Simulation summary

compound; symmetry; system; method; remark; result; expt.
Nb2Fe2CaO9; Cmc21; -; PBE+U; -; maximum spin magnetic moment on a single atom 4.220 μB; -
MoNbSe2Te2; P3m1; -; LDA; doubtful: it includes the strain energy of another functional's geometry; ΔEf -0.58 eV/atom; -
Ta2SrBa3O9; P-3m1; -3% biaxial strain in the (0001) plane; MACE-MPA-0 (machine-learned potential); -; V/N 15.7 Å^3/atom; unstrained Ta2SrBa3O9 (P63/mmc): volume = 16.34 Å³/atom (diffraction)
NiAuO2; P-4m2; +2.4% uniaxial strain along [110]; GGA-PBEsol; -; "density of electronic states g(E) within roughly 0.2 eV on either side of the Fermi level 0.652 states/eV per atom; strain energy 0.971 meV per atom; longitudinal stress in uniaxial tension (+) or compression (−) 1.198 GPa"; -
HfMoN2; P-3m1; -0.8% biaxial strain in the (10-10) plane; PET-OMat-S (machine-learned potential); -; V/N 10.9 Å^3/atom; -
Cd2Ca; I4/mmm; -; AM05; -; "density of electronic states g(E) within roughly 0.2 eV on either side of the Fermi level 0.416 states/eV per atom; ⟨vF⟩ 7.970 10⁵ m/s"; -
Ga4P2AsSb; P-42m; -; GGA-PBEsol; -; V/N 22.7 Å^3/atom; -
VTa5C6; P-3m1; +3% uniaxial strain along [11-20]; GGA-PBE; -; V/N 11.1 Å^3/atom; -
L10 PtPd; -; -; PET-OMat-S (machine-learned potential); -; V/N 15.4 Å^3/atom; -
NiCdTi2O6; R3; -; GGA-PBEsol; doubtful; mh* (harmonic average over directions) 4.133 m0; -
Ca2Mg4AsBi3; Cm; +1.2% uniaxial strain along [001]; HSE06@PBE; -; theoretical VBM–CBM gap 0.95 eV; -
ZnHgCdTe3; P3m1; -; MS2; -; V/N 32.1 Å^3/atom; -
alpha-caesium chloride; -; -; GGA-PBE; -; total (electronic + ionic) dielectric constant 10.1; static permittivity = 7.2 (infrared reflectivity oscillator fit)
rhenium(VI) oxide (ReO3); P6322; -3% biaxial strain in the (0001) plane; GGA-PBE; -; theoretical VBM–CBM gap 0.00 eV; unstrained ReO3 (Pm-3m): band gap = 0 eV (metallic, no gap)
Sc2Ge2Se5; P-3m1; -; LDA; -; V/N 22.0 Å^3/atom; -
CdVO3; Cmmm; -; r²SCAN; -; ΔEf -1.79 eV/atom; -
NiAgZr2; P4/mmm; -; WC; -; V/N 17.5 Å^3/atom; -
L12 Rh3Ti; -; -; LDA; -; "density of electronic states g(E) within roughly 0.2 eV on either side of the Fermi level 0.845 states/eV per atom; ⟨vF⟩ 4.331 10⁵ m/s"; -
PbBa4O5; I4/mmm; -; SevenNet-0+D3(BJ) (machine-learned potential); -; ΔEf -2.35 eV/atom; -
NbFe3Li3O8; R-3m; -0.75% uniaxial strain along [0001]; GGA-PBE; -; "maximum spin magnetic moment on a single atom 3.866 μB; strain energy 0.325 meV per atom; longitudinal stress in uniaxial tension (+) or compression (−) -0.956 GPa"; -
Ir4HfSc; F-43m; -; PET-OMat-S (machine-learned potential); -; "Voigt–Reuss–Hill shear modulus 101.5 GPa; Hill-averaged Young's modulus 265.6 GPa; stiffness matrix element C11 333.5 GPa; stiffness matrix element C12 179.8 GPa; stiffness matrix element C44 122.2 GPa"; -
Cd2SeTe; R3m; -1% biaxial strain in the (0001) plane; PET-OMAD-S (machine-learned potential); -; lowest zone-center optical phonon frequency (negative if imaginary) 27.10 cm-1; -
Mo3WS5Se3; Pm; +2% uniaxial strain along [010]; PET-OMat-S+D3(BJ) (machine-learned potential); -; V/N 18.6 Å^3/atom; -
SnSi4C2Ge3; Cm; +1% uniaxial strain along [001]; GGA-PBE; -; "maximum distance from Sn to its first-shell neighbors 2.249 Å; average lateral strain -0.201 %"; -